| Formula | Symmetry | Case | Method | Remark | Cell volume per atom [Å³ per atom] | experiment |
|---|---|---|---|---|---|---|
| Pb2SeTe | R-3m | - | PBE | - | 33 | - |
| matlockite PbFCl | - | (001)-plane biaxial strain: -2.25% | LDA | - | 19 | unstrained PbFCl (P4/nmm): volume 20.32 Å³/atom (diffraction) |
| NiCdF$_{4}$ | P4/mmm | - | LDA | not the ground state | 11 | - |
| WSnO$_{5}$ | Pmn2$_{1}$ | - | MACE-MPA-0 (machine-learned potential) | - | 15 | - |
| FeVSi | Pnma | - | PBE | - | 12 | - |
| WPb$_{3}$O$_{5}$BrCl | Cmcm | (010)-plane biaxial strain: -2% | PET-OMat-S (machine-learned potential) | - | 20 | - |
| In$_{7}$P$_{6}$As | Imm2 | uniaxially strained by -1.5% along [001] | PET-OMat-S (machine-learned potential) | - | 27 | - |
| SnZrPb$_{2}$O$_{6}$ | Amm2 | (001)-plane biaxial strain: -1% | PBEsol | - | 14 | - |
| alpha-SnO | - | (001)-plane biaxial strain: +0.5% | LDA | - | 17 | unstrained SnO (P4/nmm): volume 17.46 Å³/atom (diffraction) |
| Nb$_{3}$Hf$_{3}$C$_{4}$ | P3m1 | - | r2SCAN | - | 14 | - |
| Sn$_{2}$Cu$_{3}$Ag$_{3}$ | Pm | - | LDA | - | 16 | - |
| VTiHf$_{2}$Si$_{4}$ | Pmm2 | - | PBEsol | - | 15 | - |
| AuAlTe2 | P3m1 | -1.2% biaxial strain in the (0001) plane | optB88-vdW | - | 32 | - |
| NbTaAg$_{2}$O$_{6}$ | R$\bar{3}$ | - | PBEsol | - | 12 | - |
| SC16 GaAs | - | - | RPBE | - | 23 | GaAs (F-43m): volume 22.59 Å³/atom (diffraction) |
| CoRh | P3m1 | - | MACE-MPA-0 (machine-learned potential) | - | 13 | - |
| B2 AlNi | - | at p = 8 GPa | PET-OMat-S (machine-learned potential) | - | 11 | AlNi (Pm-3m) at ambient pressure: volume 11.96 Å³/atom (diffraction) |
| TiTa2NbN4 | P2/m | at 3 GPa | r2SCAN | - | 10 | - |
| greenockite (CdS) | - | at p = 4 GPa | PET-MAD-S 1.6 (machine-learned potential) | - | 24 | CdS (P63mc) at ambient pressure: volume 25.12 Å³/atom (diffraction) |
| Bi$_{2}$AgRbO$_{4}$ | C2 | - | PBE | - | 25 | - |
| IrRuGeSi | P4mm | (001)-plane biaxial strain: +0.5% | r2SCAN | - | 14 | - |
| Cd2SSe | P3m1 | - | MACE-MPA-0+D3(BJ) (machine-learned potential) | - | 27 | - |
| EuZn2CSe | P3m1 | -1% biaxial strain in the (0001) plane | PBE | - | 18 | - |
| Al$_{2}$HgTe$_{4}$ | I$\bar{4}$ | - | LDA | - | 30 | - |
| Hg$_{2}$SSe | Cm | - | optB88-vdW | - | 29 | - |
| matlockite-type BiOBr | - | - | PBE+D3(BJ) | - | 21 | volume 20.64 Å³/atom (diffraction) |
| ZnCd$_{2}$S$_{2}$Se | I$\bar{4}$m2 | - | LDA | - | 23 | - |
| Mn$_{4}$Sm$_{3}$SrO$_{12}$ | Pm | - | PBE+U | - | 12 | - |
| ZnNi$_{4}$Zr | F$\bar{4}$3m | (110)-plane biaxial strain: +1.6% | vdW-DF-cx | - | 13 | - |
| NiPtCoFe$_{3}$ | P4mm | - | PBEsol | - | 12 | - |
| Ga$_{2}$TeSe | R$\bar{3}$m | - | PBEsol | - | 22 | - |
| CoCd$_{4}$Se$_{5}$ | R3m | at p = 2 GPa | LDA | - | 25 | - |